Computed values

When LiPN2 in P41212, tetragonal is calculated with r2SCAN meta-GGA, the density ρ is 2.92 g/cm3, the energy above the lowest-energy combination of other phases is 19 meV per atom and the cohesive energy E_c is 4.58 eV atom⁻¹. We ran r2SCAN meta-GGA on Hf5Fe2Cu in P4/mmm, tetragonal and found that its atomic volume is 17.4 Å³ per atom. We ran r2SCAN meta-GGA on KClO3 in P-43m and found that its theoretical E_gap is 5.69 eV. Experiment gives KClO3 (P21/m) a band gap of 8.0 eV (reflection and photoemission yield spectra). We ran r2SCAN meta-GGA on ScZr2O3 in P-62m, hexagonal and found that its total magnetic moment per atom is 0.00 μB per atom. When K2PrCl5 in Pnma, orthorhombic is calculated with r²SCAN+rVV10, the density ρ is 3.03 g/cm3 and the energy above the lowest-energy combination of other phases is -35 meV per atom. When defect chalcopyrite ZnGa2Se4 is calculated with HSE06 hybrid DFT, the theoretical E_gap is 2.57 eV. As measured, it has a band gap of 2.2 eV (defect chalcopyrite, 298 K, approximate). When Zr2W2Mn3 in P6/mmm, hexagonal is calculated with r2SCAN meta-GGA, the total magnetic moment per atom is 0.00 μB per atom. When KCaGd4YO5Cl6 in P3, trigonal is calculated with r2SCAN meta-GGA (remark: the magnetic order is undecided), the largest local moment is 6.88 Bohr magnetons, the μ_0M_s is 0.00 T and the energy by which FM order is favored over the best competing order is -19 meV per magnetic atom. We ran r2SCAN meta-GGA on Sc3NbN4 in I4/mmm and found that its atomic volume is 11.0 Å³ per atom. We ran r2SCAN meta-GGA on Mg5Co2Ni6Zn3 in R-3m and found that its shear modulus G is 59 GPa and its elastic modulus is 151 GPa. We ran r²SCAN+D4 on the (41-50) facet of S in R-3, rhombohedral and found that its γ_surf is 0.17 J m-2. We ran the RPA on a second structure type (on r²SCAN's orbitals) on NaCdAs in P-62m and found that its relative total energy of the half-Heusler polymorph in the random-phase approximation is -13 meV per atom. We ran r2SCAN meta-GGA on CoAlB in Pmmm, orthorhombic (remark: the magnetic order is undecided) and found that its largest local moment is 0.91 Bohr magnetons, its μ_0M_s is 0.27 T, its absolute DOS spin polarization at E_F is 5 % and its energy by which FM order is favored over the best competing order is 3 meV per magnetic atom. We ran PET-MAD, harmonic, on a structure that the potential relaxed and DFT didn't on W6Ge in P4/nmm, tetragonal and found that its lowest Γ-point optical phonon frequency from a machine-learned potential (negative if imaginary) is 40 1/cm, its highest zone-centre mode wavenumber from an ML force field neglecting LO/TO splitting is 232 1/cm, its lowest vibrational wavenumber among modes that double the unit cell (machine-learned force field, negative when imaginary) is 20 1/cm, its MLIP minimum phonon frequency ω_min (negative if imaginary, otherwise 0) is 0 1/cm, its maximum phonon frequency (machine-learning potential) is 255 1/cm and its ⟨ω_ph⟩ (ML potential) is 153 1/cm. When YMo4N5 in Pbcm, orthorhombic (spin-unpolarized) is calculated with r2SCAN meta-GGA, the enthalpy of formation is -0.83 eV atom⁻¹. We ran r2SCAN meta-GGA on Ca3ScMoO6 in R-3c and found that its atomic volume is 12.6 Å³ per atom. We ran r2SCAN meta-GGA on the (01-15) facet of AgNiO3 in R-3, rhombohedral and found that its γ_surf is 0.88 J m-2. We ran r2SCAN meta-GGA on Nb7B2 in Cmmm, orthorhombic and found that its atomic volume is 15.1 Å³ per atom. When YNiSb in F-43m, cubic is calculated with r2SCAN meta-GGA, the enthalpy of formation is -0.99 eV atom⁻¹. When SrMg3In in R3m, rhombohedral is calculated with r2SCAN meta-GGA, the largest local moment is 0.33 Bohr magnetons, the μ_0M_s is 0.02 T and the absolute DOS spin polarization at E_F is 11 %. We ran G0W0@HSE06 with spin-orbit coupling on Na2ZnSn in P63/mmc, hexagonal (start: HSE06) and found that its class margin from G₀W₀ quasiparticle energies is 0.53 eV and its E_inv (G0W0, negative for inverted bands) is 0.53 eV. When CoB in R-3m, rhombohedral is calculated with r2SCAN meta-GGA, the enthalpy of formation is 0.00 eV atom⁻¹. We ran G0W0@HSE06 on TlAgF4 in I41/a, tetragonal and found that its min. E_g^dir (G0W0, HSE06 start) is 2.24 eV and its difference between the lowest direct and fundamental band gaps (E_dir − E_g) from G₀W₀ on top of HSE06 is 0.00 eV. When TbTm4OsTe4 in Cm is calculated with r²SCAN+rVV10, the atomic volume is 28.1 Å³ per atom.